Simulation summary

Formula	Symmetry	Case	Theory	Result	measured
Sr2TiNbO6	P4/mmm	-	PBE	D_calc 5.330 g/cc; nearest-neighbor distance averaged over all atoms 2.164 Å; a-axis length 5.654 Å; unit cell dimension c 4.014 Å; average distance from the Ti site to its 6 nearest neighbors 1.997 Å	-
TaFe2B4	Immm	-	PBEsol	D_calc 9.512 g/cc; nearest-neighbor distance averaged over all atoms 1.932 Å; a-axis length 2.986 Å; unit cell dimension b 3.142 Å; unit cell dimension c 12.50 Å; average distance from the Ta site to its 12 nearest neighbors 2.395 Å	-
ordered AlP0.6As0.4	R3m	-	PBE	D_calc 2.865 g/cc; nearest-neighbor distance averaged over all atoms 2.402 Å; a-axis length 3.956 Å; unit cell dimension c 48.47 Å; average distance from the Al site to its 4 nearest neighbors 2.423 Å	-
β-brass (CuZn)	Pm-3m	-	PBE	D_calc 8.187 g/cc; nearest-neighbor distance averaged over all atoms 2.570 Å; a-axis length 2.968 Å; average distance from the Cu site to its 8 nearest neighbors 2.570 Å	density 8.32 g/cm³ (zhanghengite, calculated from X-ray cell), a = 2.95 Å (β' (β-brass), CsCl type, 298 K)
LaZn	Pm-3m	-	PBEsol	D_calc 6.755 g/cc; nearest-neighbor distance averaged over all atoms 3.195 Å; a-axis length 3.689 Å; average distance from the La site to its 8 nearest neighbors 3.195 Å	a = 3.76 Å (diffraction)
ScTaSbP	P-6m2	P-6m2 order with 5% unlike pairs	PBEsol	D_calc 8.033 g/cc; nearest-neighbor distance averaged over all atoms 2.609 Å; a-axis length 3.726 Å; unit cell dimension c 26.04 Å	-
TaIrCoAl	P4mm	-	PBEsol	D_calc 14.09 g/cc; nearest-neighbor distance averaged over all atoms 2.543 Å; a-axis length 2.844 Å; unit cell dimension c 6.691 Å; average distance from the Ta site to its 14 nearest neighbors 2.841 Å	-
Sc8O8STe3	P4/mmm	-	PBEsol	D_calc 4.881 g/cc; nearest-neighbor distance averaged over all atoms 2.302 Å; a-axis length 3.655 Å; unit cell dimension c 22.98 Å; average distance from the Sc site to its 4 nearest neighbors 2.078 Å	-